Calculated properties

With r2SCAN, we obtain for Ta3Zr2NbN3 [Cm, no. 8] (+1% biaxial strain in the (001) plane) a mean density of states in a window of roughly ±0.2 eV centred on E_F of 0.315 states/eV per atom, a ΔE vs. the undeformed cell of 3.876 meV per atom and a mean in-plane stress σ_∥ (positive = tensile) of 4.366 GPa.
With GLLB-SC, we obtain for In4AlP5 [Imm2] (at 4 GPa) a harmonic mean of the directional hole effective masses of 0.254 m_0.
Calculations on marcasite-type NiSb2 with PBE yield a lattice parameter a of 5.221 Å, a lattice parameter b of 6.369 Å, a cell parameter along the c axis of 3.896 Å, a theoretical density of 7.748 g/cm3, an average nearest-neighbor distance of 2.557 Å and a shortest Ni–X distance (X in the first shell) of 2.557 Å. Measurements on it find a = 5.184, b = 6.318, c = 3.481 Å (diffraction, on the paper's own axes) and a density of 7.979 g/cm³ (marcasite, 298 K).
Calculations on Si2CO6 [C2, no. 5] (-1.2% uniaxial strain along [010]) with PBE+D3 yield an electron effective mass of 0.54 m_0.
With PBEsol, we obtain for Mg3P2 [Pn-3m] (-0.75% biaxial strain in the (111) plane) a calculated band gap E_g of 0.9 eV. In the lab, unstrained Mg3P2 (Ia-3) shows a band gap of 1.6 eV (approximate value).
Calculations on Sr2RuBiO6 [Fm-3m, no. 225] with PET-OMat-S (machine-learned potential) (remark: not the ground state; without LO-TO splitting) yield a highest-frequency Γ mode without LO–TO splitting of 703 cm^-1.
With PBEsol, we obtain for L10 NiCu [P4/mmm] (+0.5% uniaxial strain along [110]) an average v_F of 2.822 10⁵ m/s, a ΔE vs. the undeformed cell of 0.090 meV per atom and a longitudinal stress in uniaxial tension (+) or compression (−) of 0.530 GPa.
With PBEsol, we obtain for Ga2AlAs3 [P3m1, no. 156] a theoretical density of 4.766 g/cm3, an average nearest-neighbor distance of 2.450 Å, a lattice parameter a of 3.994 Å, a cell parameter along the c axis of 19.73 Å and an As-site bond length averaged over the 4 nearest neighbours of 2.453 Å.
Calculations on NbAg [Pmma] with rSCAN (remark: doubtful: it includes the strain energy of another functional's geometry) yield a formation energy per atom of 0.3 eV per atom.
Calculations on Ge3Si [R3m] (-1.5% biaxial strain in the (0001) plane) with PET-OMat-S (machine-learned potential) yield a ΔE vs. the undeformed cell of 5.236 meV per atom and a mean in-plane stress σ_∥ (positive = tensile) of -2.525 GPa.
Calculations on VTiSi4 [Amm2, no. 38] with PBEsol yield an atomic volume of 13 Å^3/atom.
Calculations on MgB2ZrO6 [R-3, no. 148] with r2SCAN yield a calculated smallest direct gap of 4.983 eV.
With PBE, we obtain for InGaAl2O6 [Cm, no. 8] a formation energy per atom of -2.2 eV per atom.
Calculations on Sn2Te3S [Cm, no. 8] (-1.5% biaxial strain in the (010) plane) with rev-vdW-DF2 yield a mean density of states in a window of roughly ±0.4 eV centred on E_F of 0.536 states/eV per atom, a ΔE vs. the undeformed cell of 2.122 meV per atom and a mean in-plane stress σ_∥ (positive = tensile) of -0.665 GPa.
Calculations on Mg8S4Se3Te [P3m1, no. 156] with r2SCAN yield an atomic volume of 25 Å^3/atom.
Calculations on CsRbNaScF6 [P4/nmm, no. 129] with PET-MAD-S 1.6 (machine-learned potential) yield a transverse acoustic velocity v_T in polycrystalline form of 2.416 km s⁻¹ and a Θ_D (elastic) of 314.9 K.
Calculations on a sheet of RuNiCl6 (+1% biaxial strain in its plane) with LAK yield a conduction band minimum below the vacuum level of 6.2 eV.
Calculations on InGa2Al3P6 [Cm, no. 8] (-1.6% uniaxial strain along [001]) with GFN1-xTB (tight binding) yield a ΔE vs. the undeformed cell of 1.143 meV per atom and a longitudinal stress in uniaxial tension (+) or compression (−) of -1.006 GPa.
Calculations on Ti4CN [I-4m2, no. 119] (+2% uniaxial strain along [100], other dimensions held) with GFN1-xTB (tight binding) yield a ΔE vs. the undeformed cell of 4.710 meV per atom and a longitudinal stress in uniaxial tension (+) or compression (−) of 5.507 GPa.
With AM05, we obtain for Ta5MoC3N3 [Imm2] a calculated band gap E_g of 0.0 eV.
Calculations on Al2CS [R3m, no. 160] (+1% uniaxial strain along [11-20]) with PBE yield a lowest optical-branch frequency at the BZ center (negative for an imaginary mode) of 148.2 cm^-1.
With PBEsol, we obtain for La3LiAu2O6 [C2/m] (remark: doubtful) an electron effective mass of 2.96 m_0.
With PBEsol, we obtain for 2H-BaCoO3 (-1% biaxial strain in the (0001) plane) a perpendicular strain ε_⊥ along the (0001) normal of 0.286 %.
With PBE+D3(BJ), we obtain for Ga3Se2S [Cm, no. 8] an electron effective mass of 0.14 m_0.
Calculations on TaNbCo4 [P-6m2] (+2.4% biaxial strain in the (0001) plane) with PBE yield a mean density of states in a window of roughly ±0.4 eV centred on E_F of 1.426 states/eV per atom, a degree of spin polarisation around E_F of -9.51 % and a largest local magnetic moment (spin contribution) of 0.994 μB.
With PBEsol, we obtain for InGa4P3As2 [R3m, no. 160] an electron effective mass of 0.06 m_0.
Calculations on GeSi2O6 [C2, no. 5] (-2% uniaxial strain along [001]) with PET-OMAD-S (machine-learned potential) yield an atomic volume of 13 Å^3/atom.
Calculations on YSc2N3 [P-3m1, no. 164] (-1.6% uniaxial strain along [1-100]) with PBE yield an atomic volume of 12 Å^3/atom.
With LDA, we obtain for In4Te2SeS [P3m1] (-3% biaxial strain in the (0001) plane, other dimensions held) a ΔE vs. the undeformed cell of 15.46 meV per atom and a mean in-plane stress σ_∥ (positive = tensile) of -2.903 GPa.
Calculations on NbWSe4 [P-6m2] (-3.6% biaxial strain in the (0001) plane) with LDA yield an atomic volume of 19 Å^3/atom.
With PBEsol, we obtain for Zn2SSe [P3m1] an atomic volume of 21 Å^3/atom.
With PBEsol, we obtain for Zr3Mo4CrN8 [P3m1] (remark: doubtful) a mean density of states in a window of roughly ±0.4 eV centred on E_F of 0.496 states/eV per atom.